First-principles data

With HSE06, we obtain for Nb5Zr [Cmmm] a calculated energy band gap of 0.0 eV.

Measurements on unstrained NiSi2 (Fm-3m) find a plasma energy of 4.6 eV (Drude fit to optical constants). Measurements on unstrained NiSi2 (Fm-3m) find a plasma energy of 4.6 eV. Calculations on NiSi2 [I4/mcm] (lattice fixed to that of NiAl2) with PBEsol yield a DOS within ~0.2 eV of E_F of 0.437 states/eV per atom, a ħω_p (directional average) of 5.591 eV, a free-carrier plasma energy in the ab plane of 5.885 eV, a ρ × λ (directional average) of 10.28 10⁻¹⁶ Ω m² and a ρλ figure of merit for basal-plane transport of 9.411 10⁻¹⁶ Ω m².

Experimentally, unstrained GaN (2H, P63mc) has a band gap of 3.39 eV (direct). With WC, we obtain for rock-salt GaN [Fm-3m] (ε_[001] = +1%, uniaxial) a calculated energy band gap of 0.4 eV.

Calculations on NbNiCo4 [F-43m] with PBEsol yield a lowest q = 0 optical phonon frequency ν_opt (minus sign if imaginary) of 80.34 cm-1.

Calculations on Al4RhCaSi2 [P4/mmm] with SG4 yield a volume of 18 Å³/atom.

With r²SCAN+D3(BJ)-ATM+SOC, we obtain for AcRhH6 [R-3m] a volume of 10 Å³/atom.

With WC, we obtain for Ga2InAu [P4/mmm] (remark: doubtful) a ⟨v_F⟩ of 9.374 10⁵ m/s.

With PBEsol, we obtain for SrAg2SnSi [I4mm] (on the lattice of SrMg2SnSi) a ħω_p (directional average) of 4.873 eV, a free-carrier plasma energy in the ab plane of 4.438 eV, a c-axis Drude plasma frequency of 5.643 eV, a ρ × λ (directional average) of 16.91 10⁻¹⁶ Ω m², a ρλ figure of merit for basal-plane transport of 20.23 10⁻¹⁶ Ω m² and an out-of-plane (c-axis) ρλ product of 12.73 10⁻¹⁶ Ω m².

With r²SCAN+SOC, we obtain for Nb2TaCN2 [Cm] a DOS within ~0.2 eV of E_F of 0.455 states/eV per atom.

Calculations on HfZrTi2Ni4Ge4 [Pm] with r²SCAN+rVV10 yield a volume of 16 Å³/atom.

Calculations on Ga5PAs2Sb2 [R3m] with PBEsol yield a K_0 of 62 GPa.

With MGGAC, we obtain for AsSeCl [R3m] a directionally averaged hole effective mass (harmonic mean) of 1.044 m₀.

Calculations on Ni2RhSc [P4/mmm] with MS-B86bl yield a net spin moment of 0.2 μB per atom.

With rev-vdW-DF2, we obtain for GaInPAs [R3m] ((0001) plane strained biaxially by -3%) an energy relative to the unstrained structure of 19.33 meV/atom and an average of the two in-plane principal stresses (tension taken as positive) of -4.345 GPa.

With MACE-MPA-0 (machine-learned potential), we obtain for Zr2HfC [C2/c] a volume of 19 Å³/atom.

With HSE12, we obtain for Pd9Cd2In [P-3m1] a calculated energy band gap of 0.0 eV.

With r2SCAN, we obtain for Y4Se3STe2 [C2] (remark: doubtful) a directionally averaged hole effective mass (harmonic mean) of 0.394 m₀.

With rev-vdW-DF2, we obtain for PtRuMoNb [Ama2] a DOS within ~0.2 eV of E_F of 0.957 states/eV per atom.

With r2SCAN, we obtain for MnPtO4 [P-1] a directionally averaged hole effective mass (harmonic mean) of 1.253 m₀ and a highest spin magnetic moment among all atomic sites of 2.713 μB.

With r2SCAN, we obtain for Ga2Li2STe3 [C2] a calculated density of 4.333 g/cm^3, a mean nearest-neighbour (NN) spacing of 2.463 Å, a lattice parameter a of 12.77 Å, a b-axis length of 6.258 Å, a c of 6.104 Å and a lattice parameter β (conventional cell) of 116.7 deg.

Calculations on SnKP [R3m] with MACE-MPA-0 (machine-learned potential) yield a lowest q = 0 optical phonon frequency ν_opt (minus sign if imaginary) of 89.90 cm-1.

With MACE-MPA-0 (machine-learned potential), we obtain for SrYZn [P4/nmm] a lowest q = 0 optical phonon frequency ν_opt (minus sign if imaginary) of 65.81 cm-1.

Calculations on GaAl6P3As4 [R3m] with r2SCAN yield a calculated energy band gap of 1.5 eV.

With r2SCAN, we obtain for Ti3Pd [Pm-3n] a volume of 16 Å³/atom.

Calculations on InAu2 [Fd-3m] with OFR2 yield a formation energy of -0.1 eV per atom.

With r²SCAN+rVV10, we obtain for Al4Cu3Ni [P4/mmm] a DOS within ~0.2 eV of E_F of 0.214 states/eV per atom.

With MS0, we obtain for IrLaGe2Si [I4mm] a DOS within ~0.2 eV of E_F of 0.315 states/eV per atom.

With LDA, we obtain for GaNi4Y [Cmmm] a volume of 13 Å³/atom.

With MACE-MPA-0 (machine-learned potential), we obtain for OsLuSi3 [I4mm] a modulus of rigidity (Hill average) of 30.66 GPa, an E_Hill of 85.25 GPa, an elastic stiffness coefficient c11 of 156.9 GPa, an elastic stiffness coefficient c12 of 95.19 GPa, an elastic stiffness coefficient c13 of 115.2 GPa and an elastic stiffness coefficient c33 of 236.5 GPa.

With PBEsol, we obtain for Sc2SeO [R-3m] a K_0 of 125 GPa.

Calculations on SnCa8GeP2 [I4/mmm] with AM05 yield a volume of 29 Å³/atom.

With PET-MAD-S 1.6 (machine-learned potential), we obtain for Si4GeC3 [Cm] a volume of 13 Å³/atom.